Computed values

Crystal & Symmetry & Case & Theory & Remark & Result & experiment \\
\hline
tetragonal Zn₁₁Se₁₀ & P4̄m2 & - & hybrid DFT (HSE06) & - & theoretical minimum direct energy gap 2.14 eV & - \\
rhombohedral HgNiO₂ & R3̄m & temperature: 300 & Boltzmann equation in r2SCAN+U & without scattering by spins & isotropically averaged lattice contribution to the thermal conductivity at 300 K (DFT+U, r2SCAN functional) 21.4 W/m-K; lowest directional κL at 300 K (r2SCAN+U, phonon BTE) 17.27 W/m-K; κ_lat anisotropy ratio (max/min) at 300 K from BTE calculations using r2SCAN with a Hubbard U correction 1.71 & - \\
Nb19Ge5 & P2/m & (023) surface & DFT (r2SCAN) & - & workfunction 3.81 eV & - \\
tetragonal ZnAl₂SnN₄ & I4̄ & - & DFT (r2SCAN) & - & B0 182 GPa & - \\
orthorhombic molybdic oxide (MoO₃) & Pmc2₁ & - & r2SCAN+U & - & cell volume per atom 13.6 Å³ per atom & MoO3 (Pnma): volume = 12.69 Å³/atom (diffraction) \\
rhombohedral Ni₇Cd₆ & R3̄m & - & a learned potential, Reuss's bound at 300 K, on a structure that the potential relaxed and DFT didn't & - & MLIP-predicted bulk modulus (Reuss average) at 300 K 111.7 GPa & - \\
monoclinic NaTaWSi₄O₁₄ & Pc & - & DFT (r2SCAN) & - & elastic shear modulus 46 GPa; E 111 GPa & - \\
monoclinic FeTi₆TaO₁₆ & C2/m & - & r2SCAN+U, with PBEsol+U's ε∞ & - & highest phonon frequency at Γ with the non-analytical term correction 845 1/cm; static birefringence 5.69 & - \\
trigonal Ag₂MgTe₂ & P3̄m1 & - & r2SCAN+rVV10 & - & cell volume per atom 24.8 Å³ per atom & - \\
orthorhombic Cs₂Te₃ & Pnma & - & hybrid DFT (HSE06) & - & net spin moment 0.00 Bohr magnetons per atom & - \\
cubic La₃Se₄ & I4̄3d & - & r2SCAN, at 300 K with vibrations & - & mean atomic volume at T = 300 K (r²SCAN, lattice vibrations included) 27.37 Å³ per atom & volume = 26.45 Å³/atom (diffraction) \\
orthorhombic RbBa₃O₂ & Cmcm & (110) slab & DFT (r2SCAN) & - & workfunction 2.12 eV & - \\
TiNb2 & P-3m1 & spin-orbit: if heavy & isotropic Eliashberg theory in r2SCAN & - & Tc (iso. Eliashberg, r2SCAN, incl. any SOC correction) 18.2 K & - \\
Y2Bi2O7 & P21 & - & DFT (r2SCAN) & - & lattice thermal conductivity along the most conductive direction at 300 K (BTE, r2SCAN) 1.15 W/m-K & - \\
tetragonal VFeCo₄Ga₂ & I4₁/amd & - & DFT (r2SCAN) & - & largest atom-resolved magnetic moment 3.02 μB; μ_0M_s 0.88 T; absolute spin polarisation at the Fermi level 100 %; E(lowest non-FM order) − E(FM) 137 meV per magnetic atom & - \\
ilmenite-type NiMnO3 & R-3 & temperature: 300 & r2SCAN+U & without scattering by spins & largest principal value of the r2SCAN+U BTE lattice thermal conductivity tensor at 300 K 25.99 W/m-K; r2SCAN+U BTE mean phonon thermal conductivity at 300 K neglecting phonon-isotope scattering 25.49 W/m-K; r2SCAN+U phonon thermal conductivity in the a direction at 300 K from Boltzmann transport theory 25.99 W/m-K; lattice thermal conductivity along the b axis at 300 K (BTE, r2SCAN+U) 25.99 W/m-K; κL along c at 300 K (r2SCAN+U, phonon BTE) 23.16 W/m-K & - \\
trigonal thallium(I) selenite (Tl₂SeO₃) & P3̄m1 & - & HSE06, on the structure from r2SCAN+rVV10, of the electrons alone, at long wavelengths & - & Δn (HSE06) 0.001; index of refraction calculated with HSE06 2.062 & - \\
Ba3Sc2IrO9 & P-3m1 & - & DFT (r2SCAN) & - & enthalpy of formation -2.86 eV per atom & - \\
tetragonal ScMnCo₄Sn₂ & I4₁/amd & - & DFT (PBEsol) & - & elastic shear modulus 84 GPa; E 216 GPa & - \\
hexagonal CaBe₂O₃ & P6̄2m & - & hybrid DFT (HSE06) & - & cell volume per atom 11.0 Å³ per atom & - \\
VNiBe2 & Fm-3m & - & DFT (PBEsol) & - & cell volume per atom 9.7 Å³ per atom & - \\
monoclinic (NO)₂(B₂F₇)(BF₄) & C2 & - & r2SCAN+rVV10 & - & enthalpy of formation -2.27 eV per atom & - \\
full-Heusler LiPd₂Si & - & - & DFT (r2SCAN) & - & enthalpy of formation -0.68 eV per atom & - \\
monoclinic SrSnV₂WO₁₁ & Cc & - & DFT (r2SCAN) & - & elastic shear modulus 34 GPa; E 85 GPa & - \\